Simulation summary

Ag4In [R-3m], (10-11) surface, 5.1 Å film; LDA; theoretical VBM–CBM gap: 0.00 eV
V2Ni13 (001) [P-1, #2], 12.3-Å-thick slab; PBEsol; theoretical VBM–CBM gap: 0.00 eV
B2Al3N5 [Imm2, #44]; PBEsol; bulk modulus K: 251 GPa
Ba2MnZn2As2O2 [I4/mmm], neutral As vacancy, 36-atom cell; v2-sregTM; electronic DOS in a window of about ±0.4 eV centered on the Fermi energy: 0.158 states/eV per atom; total spin moment m_s of the cell: 17.64 μ_B; largest atomic spin magnetic moment: 4.266 μ_B
La3NTe3 [C2/m, #12]; r2SCAN; a-axis length: 8.845 Å; b-axis length: 13.15 Å; cell length c: 7.917 Å
InGaAl4Sb6 [Pm, #6], point defect Al_In×, 48-atom cell, μ_i = μ_i(pure element); vdW-DF3-opt1 (remark: doubtful: it includes the strain energy of another functional's geometry); E_form: -0.27 eV
Mg2Y [I41/amd], (001) surface, 13.8 Å film; HSE06; electronic DOS in a window of about ±0.2 eV centered on the Fermi energy: 0.842 states/eV per atom
Zr2Te (100) [C2/m, #12], 22.8-Å-thick slab; HSE06; theoretical VBM–CBM gap: 0.00 eV
hexagonal hafnium diboride (10-11), 19.2-Å-thick slab; HSE06 (remark: doubtful: it includes the strain energy of another functional's geometry); surface formation energy: 3.17 J/m^2
Pd2AuZn, slab model of the (110) surface, ca. 9 Å thick, outermost gold exchanged for magnesium; HSE03; electronic DOS in a window of about ±0.2 eV centered on the Fermi energy: 0.311 states/eV per atom
Hf2Mn3Ga [P6_3/mmc, #194], point defect Al_Ga, 1/6 substitution; HSE06; electronic DOS in a window of about ±0.4 eV centered on the Fermi energy: 0.524 states/eV per atom
FePt4Ni4 [I4/mmm, #139]; PBEsol; ΔH_f: -0.14 eV/atom
Pt2Al3, slab model of the (11-20) surface, ca. 8 Å thick, outermost aluminum exchanged for germanium; PBEsol; electronic DOS in a window of about ±0.2 eV centered on the Fermi energy: 0.354 states/eV per atom
Y2IrNiAl [Imm2], (100) surface, 6.2 Å film; HSE06; theoretical VBM–CBM gap: 0.00 eV
L12 VNi3; SevenNet-l3i5 (machine-learned potential); volume per atom: 11.2 Å3/atom; vs lab value: VNi3 (I4/mmm): volume 11.31 Å³/atom (diffraction)
sillimanite (Al2SiO5), point defect Fe_Al (6-fold site), 1/8 substitution; MGGAC; total spin moment m_s of the cell: 5.002 μ_B; largest atomic spin magnetic moment: 4.256 μ_B
Pt2Au (0001) [P-3m1, #164], 20.9-Å-thick slab; rVV10+SOC; theoretical VBM–CBM gap: 0.00 eV
YAu2Al3 [P6/mmm, #191], point defect V_Al×, 54-atom cell, μ_i = μ_i(pure element); r2SCAN+SOC (remark: doubtful); E_form: 0.86 eV
Ru2CoAg [P3m1, #156]; AM05; electronic DOS in a window of about ±0.2 eV centered on the Fermi energy: 0.889 states/eV per atom; average v_F: 3.786 10⁵ m/s; spin polarisation in the vicinity of the Fermi level: -1.20 %; largest atomic spin magnetic moment: 1.388 μ_B
W5Si3 [C2/c], Ag substituting for W (15-fold site), 1 in 20; PBEsol; electronic DOS in a window of about ±0.4 eV centered on the Fermi energy: 0.554 states/eV per atom
IrPt8 [I4/mmm], (001) surface, 3.9 Å film; LDA (remark: doubtful: it includes the strain energy of another functional's geometry); surface formation energy: 2.80 J/m^2
InBN2 (110) [I-42d, #122], 6.3-Å-thick slab; r2SCAN; CBM depth below vacuum: 4.13 eV
Fe2PdNi (100) [I4/mmm, #139], 5.4-Å-thick slab; HSE06; theoretical VBM–CBM gap: 0.00 eV
HfCoAl [P31m], Ga substituting for Co (9-fold site), 1 in 9; AM05; electronic DOS in a window of about ±0.4 eV centered on the Fermi energy: 0.636 states/eV per atom
Ta3ReS6Se2 [Cm, #8], point defect Sb_Se, 1/4 substitution; r2SCAN+D3(BJ); electronic DOS in a window of about ±0.4 eV centered on the Fermi energy: 0.294 states/eV per atom
TiMnIrGe (110) [F-43m, #216], 10.5-Å-thick slab; PBEsol; largest atomic spin magnetic moment: 2.817 μ_B
NaBiHf2O6 [C2/m, #12], point defect Na_Hf×, 30 atoms per supercell; r2SCAN (remark: doubtful); total spin moment m_s of the cell: 0.333 μ_B; largest atomic spin magnetic moment: 0.046 μ_B
Mg3MnN3 [Cmcm, #63], point defect C_N (6-fold site), 1/12 substitution; DD-PBE0; theoretical widest band gap in the vicinity of the Fermi level: 1.126 eV; theoretical HOMO-LUMO gap: 1.126 eV; total spin moment m_s of the cell: 1 μ_B; largest atomic spin magnetic moment: 1.682 μ_B
Ga2GeO5 [Pnnm]; GAM; ΔH_f: -1.67 eV/atom
Li2CeN2 (10-11) [P-3m1, #164], 5.4-Å-thick slab; PBEsol; surface formation energy: 0.76 J/m^2
NbFeNiGa [I-4m2, #119], point defect Fe_Nb×, 32 atoms per supercell; r2SCAN; spin polarisation in the vicinity of the Fermi level: -9.25 %; largest atomic spin magnetic moment: 2.792 μ_B
alpha-NbPd3, point defect Re_Pd (site 1 of 2), 1/27 substitution; rev-vdW-DF2; electronic DOS in a window of about ±0.4 eV centered on the Fermi energy: 0.574 states/eV per atom